Zn2SeTe (P3m1) was studied in DFT (PBE), where its calculated smallest direct gap equals 0.443 eV. When ZnSe0.5Te0.5 (alloy, F-43m) is measured, the band gap is 2.3 eV. zinc-blende BP (F-43m) (+2.4% biaxial strain in the (110) plane) was studied in PBE0, where its calculated smallest direct gap equals 4.504 eV. In experiments on BP (F-43m), the smallest direct gap is 4.25 eV (film, photo- and electroreflectance). A 2D sheet of SnSb₂Te₄ (uniaxial strain of +6% in the sheet plane, transverse to the shortest primitive vector, no Poisson relaxation) was studied in PBE0@PBE, where its calculated smallest direct gap equals 1.270 eV. Within HSE06@PBE, indium gallium aluminum phosphide (InGa₂Al₂P₅) (Cm, no. 8) (in the unit cell of InGa₂Al₂As₅) is found to have a calculated smallest direct gap of 1.864 eV. Within HSE06@PBE, Rh2O3(II)-type indium(III) oxide (under +4.5% shear between [010] and [100]) is found to have a calculated smallest direct gap of 2.139 eV. Measurements on unstrained In2O3 (Ia-3) find a band gap of 2.61 eV. Al₂AsSb (P4̄m2, no. 115) was studied in rVV10, where its calculated smallest direct gap equals 0.677 eV. In₃GaP₂As₂ (Amm2, no. 38) (external pressure of 0.5 GPa) was studied in HSE06@PBE, where its calculated smallest direct gap equals 0.839 eV. barium hafnium oxide (Ba₄HfO₆) (R3̄c, no. 167) (-0.5% (0001) biaxial strain) was studied in PBE0@PBE, where its calculated smallest direct gap equals 5.408 eV. 3C-silicon carbide (under +1.5% shear between [001] and [110]) was studied in DFT (PBE), where its calculated smallest direct gap equals 4.428 eV. When unstrained SiC (cubic, F-43m) is measured, the smallest direct gap is 6.0 eV (300 K). Within HSE06 hybrid DFT, barium strontium titanium oxide (Ba₂SrTi₃O₉) (Pmm2, no. 25) is found to have a calculated smallest direct gap of 3.873 eV. W₂SSe₃ (Pmn2₁, no. 31) (-1.5% (001) biaxial strain) was studied in DFT-LDA, where its calculated smallest direct gap equals 0.990 eV. barium zirconium titanium oxide (Ba₂ZrTiO₆) (P4/mmm, no. 123) (uniaxial [110] strain of +1%) was studied in LAK, where its calculated smallest direct gap equals 2.964 eV. hafnium zirconium titanium oxide (HfZr₂TiO₈) (P2/m, no. 10) (+2% (001) biaxial strain, out-of-plane dimension fixed) was studied in PBE0, where its calculated smallest direct gap equals 4.639 eV. Hf2ZrO6 (P-3m1) was studied in PBE0@PBE, where its calculated smallest direct gap equals 6.256 eV. Within HSE06@PBE, M-yttrium niobate (+2.25% [001] uniaxial strain, lateral dimensions fixed) is found to have a calculated smallest direct gap of 5.744 eV. Experimentally, unstrained YNbO4 (monoclinic fergusonite, C2/c) has a band gap of 4.55 eV (powder, UV-vis diffuse reflectance). Within PW91, MgSiN2 (R3m) is found to have a calculated smallest direct gap of 1.376 eV. As measured, MgSiN2 (Pna21) has a smallest direct gap of 6.35 eV (film, optical transmittance). SnGeSe₂ (Pmc2₁, no. 26) (+1.5% (001) biaxial strain, out-of-plane dimension fixed) was studied in HSE06@PBE, where its calculated smallest direct gap equals 1.212 eV. SiZr₂SnO₈ (Amm2, no. 38) was studied in DFT (PBEsol), where its calculated smallest direct gap equals 1.792 eV. Within rVV10, B₆N₅As (R32, no. 155) is found to have a calculated smallest direct gap of 1.650 eV. ilmenite cadmium metastannate (uniaxial [0001] strain of +3%) was studied in DFT-LDA, where its calculated smallest direct gap equals 1.234 eV. When unstrained CdSnO3 (ilmenite, R-3) is measured, the band gap is 3.07 eV. demicheleite-(Br) (BiSBr) (Pnma) was studied in PBE+D3, where its calculated smallest direct gap equals 1.973 eV. Measurements on BiSBr (Pnma) find a smallest direct gap of 1.97 eV (nanostructure, diffuse reflectance). Within GW (G0W0@PBEsol), HfTi3O8 (C222) is found to have a calculated smallest direct gap of 3.829 eV. Within DFT (PBE), ferroelectric LiTaO3 (R3c) (+0.75% uniaxial strain along [11-20]) is found to have a calculated smallest direct gap of 3.790 eV. Measurements on unstrained LiTaO3 (R3c) find a smallest direct gap of 4.9 eV (298 K). scandium trifluoride (P3̄m1, no. 164) was studied in RPBE, where its calculated smallest direct gap equals 5.528 eV.